Calculated properties

| compound | space group | system | method | remark | result | measured |
|---|---|---|---|---|---|---|
| ZrNb₂W | P4/mmm | - | r²SCAN | - | density of states within about 0.2 eV of the Fermi level 1.280 states/eV per atom; mean Fermi velocity 4.139 10⁵ m/s; Drude plasma energy (mean over directions) 6.244 eV; Drude plasma energy (in the basal plane) 6.694 eV; Drude plasma energy (along c) 5.228 eV; resistivity times mean free path, ρλ (mean over directions) 6.305 10⁻¹⁶ Ω m² | - |
| IrPdCuAl | F-43m | - | HSE06 | - | density of states within about 0.2 eV of the Fermi level 0.271 states/eV per atom; mean Fermi velocity 7.392 10⁵ m/s; shear modulus (Hill average) 83.56 GPa; Young's modulus (Hill average) 221.0 GPa; elastic constant C11 276.4 GPa; elastic constant C12 173.4 GPa | - |
| ZrTi₂N | Cmmm | - | LDA | - | density of states within about 0.2 eV of the Fermi level 0.451 states/eV per atom; mean Fermi velocity 3.680 10⁵ m/s | - |
| InMnO₃ | P6₃/mmc | pressurized to 3 GPa | r2SCAN+SOC | - | density of states within about 0.2 eV of the Fermi level 0.104 states/eV per atom; largest spin moment on one atom 3.725 μB; largest orbital moment on one atom, in size 0.011 μB | InMnO3 (P63cm): ordered moment 3.25 μB (for Mn, at 1.5 K, by neutron diffraction, on a powder) |
| MgMo₂Pt₃ | P4/mmm | - | MS-B86bl | doubtful: the average over energy may be far from the value at the Fermi level itself, and can even change the other way | density of states within about 0.2 eV of the Fermi level 0.661 states/eV per atom | - |
| ZrNi4Sn | F-43m | on the lattice of ZrNi4Zn | r2SCAN+rVV10 | - | density of states within about 0.2 eV of the Fermi level 0.836 states/eV per atom | - |
| Ba₂RhPd | R3m | under uniaxial strain of +0.75% in the [11̄00] direction | r2SCAN+rVV10 | - | density of states within about 0.2 eV of the Fermi level 0.562 states/eV per atom; mean Fermi velocity 2.990 10⁵ m/s; energy relative to the unstrained cell 0.317 meV/atom; uniaxial stress, positive in tension 0.351 GPa | - |
| ordered GeS₀.₅SeTe₀.₅ | P3m1 | using the Pt₂SSe₂Te cell parameters | HSE06 | - | density of states within about 0.2 eV of the Fermi level 0.262 states/eV per atom | - |
| Cd2La2Sb2N | I4/mmm | on the lattice of Mg2La2Sb2N | LDA | - | density of states within about 0.2 eV of the Fermi level 0.356 states/eV per atom | - |
| palladium diantimonide | Pnnm | - | WC | - | density of states within about 0.2 eV of the Fermi level 0.391 states/eV per atom; shear modulus (Hill average) 29.44 GPa; Young's modulus (Hill average) 80.32 GPa; Poisson's ratio (Hill average) 0.364; longitudinal speed of sound in a polycrystal 4.124 km/s; transverse speed of sound in a polycrystal 1.906 km/s | - |
| WTiSi₂ | P4mm | using the WMoSi₂ cell parameters | HSE06 | - | density of states within about 0.2 eV of the Fermi level 0.353 states/eV per atom; mean Fermi velocity 6.649 10⁵ m/s | - |
| Zr₂WS₆ | C2/m | - | r²SCAN | - | density of states within about 0.2 eV of the Fermi level 0.544 states/eV per atom | - |
| SrHg3Ga | I4mm | -0.75% uniaxial strain along [100] | PBEsol | - | density of states within about 0.2 eV of the Fermi level 0.421 states/eV per atom; energy relative to the unstrained cell 0.166 meV/atom; uniaxial stress, positive in tension -0.340 GPa | - |
| Au₂In₂SnSb | R3m | - | r2SCAN-L | - | density of states within about 0.2 eV of the Fermi level 0.367 states/eV per atom | - |
| CoNiIn₂ | P4/mmm | - | PBEsol+SOC | - | density of states within about 0.2 eV of the Fermi level 0.517 states/eV per atom; largest spin moment on one atom 0.751 μB; largest orbital moment on one atom, in size 0.051 μB | - |
| WTi3C4 | I4/mmm | - | r2SCAN+SOC | - | density of states within about 0.2 eV of the Fermi level 0.283 states/eV per atom | - |